1. SrCa2LaNi [P4/mmm]: LDA E_f -0.1 eV/atom
2. AgIn₂PSe₂ [I-4m2, tetragonal]: MN15-L calculated minimum direct band gap 0.478 eV
3. Ta₂FeCoNi₄ [Cmmm, orthorhombic]: PBEsol+SOC (remark: doubtful: it includes the strain energy of another functional's geometry) ΔH_mix relative to TaCoNi₂ (I4/mmm) and TaFeNi₂ (I4/mmm) 5.908 meV per atom
4. L21 FeCo₂Ga, uniaxial [111] strain of -0.75%: PBEsol lowest zone-centre optic mode frequency (negative when imaginary) 219.9 cm⁻¹
5. double perovskite Ba₂MgTeO₆: PBEsol Voigt–Reuss–Hill shear modulus 80.02 GPa, Young's modulus (Voigt–Reuss–Hill average) 197.9 GPa, c11 206.3 GPa, c12 84.81 GPa, c44 96.24 GPa, VRH Poisson's ratio 0.237
6. half-Heusler MgCuSb: PBEsol bulk elastic modulus 75 GPa
7. antifluorite Na₂O: LDA (VWN) calculated bandgap energy 2.0 eV
8. SrMgSi [P4₂/mmc, tetragonal]: PBEsol average DOS within approximately ±0.2 eV of the Fermi level 0.245 states/eV per atom, c11 64.82 GPa, c12 32.33 GPa, c13 15.96 GPa, c33 67.73 GPa, c44 -9.26 GPa
9. InHOS [P2₁/m, monoclinic]: PBEsol ε(0) 10
10. SrAgP [P63/mmc]: r2SCAN calculated minimum direct band gap 0.593 eV
11. LaRh₂In₂B [P4/mmm, tetragonal]: HSE06 average DOS within approximately ±0.2 eV of the Fermi level 0.480 states/eV per atom
12. chalcopyrite CuGaS2 [I-42d], -1% uniaxial strain along [110]: GLLB-SC calculated minimum direct band gap 2.210 eV; vs observed: unstrained CuGaS2 (I-42d): band gap 2.47 eV (295 K, E0(A) transition)
13. Hf₂S [P6₃/mmc, hexagonal], +0.75% biaxial strain parallel to (0001): rev-vdW-DF2 average DOS within approximately ±0.2 eV of the Fermi level 0.445 states/eV per atom, E_strain 1.343 meV per atom, average of the two in-plane principal stresses (tension taken as positive) 1.657 GPa
14. Ca₄Zn [I4/m, tetragonal]: optB88-vdW volume 35 Å^3/atom
15. NiRhCu₈ [P2/m, monoclinic]: HSE06 volume 12 Å^3/atom
16. D022 TaAl3 [I4/mmm], +1.5% shear strain between [100] and [001]: PBEsol average DOS within approximately ±0.2 eV of the Fermi level 0.169 states/eV per atom, average Fermi velocity 3.274 10⁵ m/s, E_strain 1.202 meV per atom, shearing stress 1.649 GPa
17. wurtzite GaN [P63mc], +1.2% uniaxial strain along [1-100]: PBEsol+D3 calculated minimum direct band gap 1.893 eV; vs observed: unstrained GaN (2H, P63mc): band gap 3.4 eV
18. Sr₂LaNbO₆ [I4/m, tetragonal]: r2SCAN total-energy difference E − E_R-3 26.56 meV per atom
19. Co₄HfTiSi₄ [Cmmm, orthorhombic]: MACE-MPA-0 (machine-learned potential) (remark: without LO-TO splitting) ω_max(Γ) 485 cm⁻¹
20. Ni₃SeO₅ [R3, rhombohedral]: TASK average DOS within approximately ±0.4 eV of the Fermi level 0.593 states/eV per atom, spin polarization around the Fermi energy -79.77 %, highest spin moment of any atom 1.570 μ_B
21. Mo₃Co [Pm-3n, cubic]: PBEsol+SOC calculated bandgap energy 0.0 eV
22. Ba2ZrS2Se2 [I4/mmm]: PET-OMat-S (machine-learned potential) Voigt–Reuss–Hill shear modulus 25.21 GPa, Young's modulus (Voigt–Reuss–Hill average) 64.93 GPa, c11 107.5 GPa, c12 26.96 GPa, c13 25.64 GPa, c33 88.99 GPa
23. MgLa2YN [P4/mmm]: SevenNet-l3i5 (machine-learned potential) (remark: without LO-TO splitting) ω_max(Γ) 256 cm⁻¹
24. Sr₄SeSBr₄ [C2/m, monoclinic]: r²SCAN+rVV10 mh* (harmonic average over directions) 1.016 m₀, ΔH_mix relative to Sr₂SeBr₂ (R-3m) and Sr₂SBr₂ (R-3m) 2.408 meV per atom